First-principles data

When AgAu4Sb [P-6m2] is calculated with PET-OMat-S (machine-learned potential), the formation energy from the elements is 0.02 eV atom⁻¹.
When ZrNb2Mo3N6 [P3m1] is calculated with PET-OMAD-S (machine-learned potential), the formation energy from the elements is -0.93 eV atom⁻¹.
When CoAg [Pm-3m] is calculated with SCAN (remark: doubtful: it includes the strain energy of another functional's geometry), the formation energy from the elements is 0.56 eV atom⁻¹.
We ran WC on Pb2CoHgO4 [P4/mmm] (remark: doubtful: it includes the strain energy of another functional's geometry) and found that its formation energy from the elements is -0.86 eV atom⁻¹.
We ran r²SCAN+D3(BJ)-ATM on Mo4Se5Te3 [Pm] and found that its formation energy from the elements is -0.57 eV atom⁻¹.
When cubic SrZrO3 [Pm-3m] is calculated with DFT-PBEsol, the formation energy from the elements is -3.34 eV atom⁻¹. Experiment gives SrZrO3 (Pnma) a formation enthalpy of -1767.3 kJ/mol (298 K).
When skutterudite CoSb3 is calculated with WC (remark: doubtful: it includes the strain energy of another functional's geometry), the formation energy from the elements is -0.22 eV atom⁻¹. Measurements on it find a formation enthalpy of -15 kcal/mol (298 K).
When La3ScBr3 [Pm-3m] is calculated with DFT-PBEsol (remark: doubtful: it includes the strain energy of another functional's geometry), the formation energy from the elements is -1.06 eV atom⁻¹.
We ran DFT-PBE on Mo3ReS8 [Imm2] (remark: doubtful: it includes the strain energy of another functional's geometry) and found that its formation energy from the elements is -0.76 eV atom⁻¹.
When Pb2HgS3 [P3m1] is calculated with MACE-MPA-0 (machine-learned potential), the formation energy from the elements is -0.28 eV atom⁻¹.
We ran DFT-r2SCAN on L12 PdAu3 [Pm-3m] (remark: doubtful: it includes the strain energy of another functional's geometry) and found that its formation energy from the elements is -0.08 eV atom⁻¹. As measured, PdAu3 (alloy, Fm-3m) has a formation enthalpy of -0.082 eV/atom (298 K, direct reaction calorimetry).
We ran revTPSS on ZrPdS4 [P2/m] (remark: doubtful: it includes the strain energy of another functional's geometry) and found that its formation energy from the elements is -0.79 eV atom⁻¹.
When ZrMoS4 [P-6m2] is calculated with PBE+D3(BJ), the formation energy from the elements is -1.17 eV atom⁻¹.
When Ni3Ag3Sn2 [Pmm2] is calculated with DFT-r2SCAN, the formation energy from the elements is 0.12 eV atom⁻¹.
When GaP [P-6m2] is calculated with SCAN (remark: doubtful: it includes the strain energy of another functional's geometry), the formation energy from the elements is 0.17 eV atom⁻¹. Experimentally, GaP (zincblende, F-43m) has a formation enthalpy of -100.2 kJ/mol (298 K).
We ran DFT-PBEsol on PdIn [R-3m] and found that its formation energy from the elements is -0.40 eV atom⁻¹. Experimentally, PdIn (Pm-3m) has a formation enthalpy of -122.8 kJ/mol, or -0.6364 eV/atom (powder, 320 K, liquid-tin solution calorimetry).
When TaNb2P3 [P2/m] is calculated with AM05 (remark: doubtful: it includes the strain energy of another functional's geometry), the formation energy from the elements is -0.62 eV atom⁻¹.
When Ca2AuAlO4 [P4/mmm] is calculated with DFT-PBE, the formation energy from the elements is -1.86 eV atom⁻¹.
We ran SevenNet-l3i5 (machine-learned potential) on AlTaCo6 [P4/mmm] and found that its formation energy from the elements is -0.29 eV atom⁻¹.
When CdGeNSb [P3m1] is calculated with DFT-PBEsol, the formation energy from the elements is 0.28 eV atom⁻¹.
We ran DFT-r2SCAN on HfNbVTiO8 [Pmmm] (remark: doubtful: it includes the strain energy of another functional's geometry) and found that its formation energy from the elements is -3.12 eV atom⁻¹.
When Ge3S5Se [P3m1] is calculated with r²SCAN+D3(BJ)-ATM+SOC (remark: doubtful: it includes the strain energy of another functional's geometry), the formation energy from the elements is -0.30 eV atom⁻¹.
When NiInSn2 [P-6m2] is calculated with DFT (LDA), the formation energy from the elements is -0.04 eV atom⁻¹.
We ran PBE+D3 on PbSnAs2 [R3m] (remark: doubtful: it includes the strain energy of another functional's geometry) and found that its formation energy from the elements is 0.06 eV atom⁻¹.
When WGe [Pmma] is calculated with DFT-r2SCAN (remark: doubtful: it includes the strain energy of another functional's geometry), the formation energy from the elements is 0.49 eV atom⁻¹.
We ran r²SCAN+rVV10 on In4O4SeS [P-6m2] (remark: doubtful: it includes the strain energy of another functional's geometry) and found that its formation energy from the elements is -1.41 eV atom⁻¹.
We ran DFT-PBE on Pr2CrC2 [Pnma] and found that its formation energy from the elements is -0.10 eV atom⁻¹.
When YMo6S8 [R-3] is calculated with DFT (LDA), the formation energy from the elements is -1.12 eV atom⁻¹.
When La2PN [P4/mmm] is calculated with optB88-vdW, the formation energy from the elements is -1.42 eV atom⁻¹.
We ran PBE+D3(BJ) on InGaS2 [Pm] and found that its formation energy from the elements is -0.64 eV atom⁻¹.
When Ge2Si3C3Sn2 [R3m] is calculated with r²SCAN+rVV10 (remark: doubtful: it includes the strain energy of another functional's geometry), the formation energy from the elements is 0.41 eV atom⁻¹.
We ran DFT-r2SCAN on ZrTe [P-6m2] (remark: doubtful: it includes the strain energy of another functional's geometry) and found that its formation energy from the elements is -1.06 eV atom⁻¹.